Computed values

lanthanum gadolinium cobalt boride LaGdCo6B4 (P6/mmm, no. 191) by PBEsol -> atomic volume 10.8 Å^3/atom
Ca3BSbO3 (P63/mmc, no. 194) by SCAN+rVV10 -> atomic volume 18.1 Å^3/atom
copper(I) hexafluorophosphate (CuPF6) (Fm-3m, no. 225) by PET-MAD-S 1.6 (machine-learned potential) -> atomic volume 14.0 Å^3/atom
Mg5InSi (P4/mmm) by r2SCAN -> atomic volume 22.0 Å^3/atom
KCO2H (Cmcm, no. 63) by PBEsol -> atomic volume 13.7 Å^3/atom
Y3LuCo4 (Cm) by r2SCAN -> atomic volume 19.7 Å^3/atom
AgCu2SbSe4 (I-42m, no. 121) by r2SCAN -> atomic volume 24.2 Å^3/atom
delafossite copper aluminum oxide (R-3m, no. 166), +1.6% uniaxial strain along [11-20] by PET-OMat-S (machine-learned potential) -> atomic volume 10.3 Å^3/atom [experiment: unstrained CuAlO2 (R-3m): volume = 10.04 Å³/atom (diffraction)]
TlBiF4 (P4/mmm) by SCAN -> atomic volume 17.4 Å^3/atom
Ag2TeI4 (I4/m) by GFN1-xTB (tight binding) -> atomic volume 35.3 Å^3/atom
BeCdGe2As4 (I-4) by PBEsol -> atomic volume 22.2 Å^3/atom
barium yttrium sulfide Ba3Y2S6 (I4/mmm, no. 139) by PET-OMat-S (machine-learned potential) -> atomic volume 30.8 Å^3/atom
YScC (P2/m), +1.6% uniaxial strain along [010] by HISS+SOC -> atomic volume 20.5 Å^3/atom
InB3N4 (P-43m, no. 215), -1% biaxial strain in the (111) plane by SCAN -> atomic volume 7.9 Å^3/atom
TiSi3C4 (Pmm2, no. 25) by AM05 -> atomic volume 11.1 Å^3/atom
molybdenum silicide MoSi (Pm-3m, no. 221) by PET-MAD-S 1.6 (machine-learned potential) -> atomic volume 13.7 Å^3/atom
In3AlGa2P6 (C2/m) by PBEsol -> atomic volume 18.3 Å^3/atom
A15 Ta3Au (Pm-3n), -0.5% uniaxial strain along [001] by MACE-MPA-0 (machine-learned potential) -> atomic volume 17.3 Å^3/atom [experiment: unstrained Ta3Au (Pm-3n): volume = 17.78 Å³/atom (diffraction)]
SrCdS2O8 (R-3, no. 148) by SevenNet-0 (machine-learned potential) -> atomic volume 13.1 Å^3/atom
CoPtCu intermetallic (Imm2, no. 44) by EAM (force field) -> atomic volume 12.1 Å^3/atom
GaIn4As3P2 (R3m) by PET-MAD-S 1.6 (machine-learned potential) -> atomic volume 26.2 Å^3/atom
SrPbP (P4/nmm) by PBEsol -> atomic volume 29.1 Å^3/atom
Sr3Al2As3P (C2, no. 5), -2.4% uniaxial strain along [100] by BEEF-vdW -> atomic volume 26.8 Å^3/atom
lanthanum rhodium antimonide La2Rh2Sb (Immm, no. 71) by r2SCAN+SOC -> atomic volume 23.3 Å^3/atom
Sr2Cu2MgO2Se2 (I4/mmm, no. 139) by PBEsol -> atomic volume 16.3 Å^3/atom
indium aluminum telluride InAl2Te3 (C2/m, no. 12) by PET-OMAD-S+D3(BJ) (machine-learned potential) -> atomic volume 29.5 Å^3/atom
Zn2GeSiAs4 (I-4, no. 82) by mBEEF -> atomic volume 22.1 Å^3/atom
AlB2-type scandium diboride, +1.6% biaxial strain in the (0001) plane by HSE06 -> atomic volume 10.2 Å^3/atom [experiment: unstrained ScB2 (P6/mmm): volume = 10.08 Å³/atom (diffraction)]
Sr2Pt2Ga intermetallic (C2/m, no. 12) by r2SCAN+SOC -> atomic volume 23.6 Å^3/atom
ZrPd2Ga intermetallic (P63/mmc, no. 194) by PBEsol -> atomic volume 16.7 Å^3/atom
La4ZnIn intermetallic (P4/mmm, no. 123) by r2SCAN -> atomic volume 31.4 Å^3/atom
Cs2SbF5 (Cmcm, no. 63) by r2SCAN -> atomic volume 21.3 Å^3/atom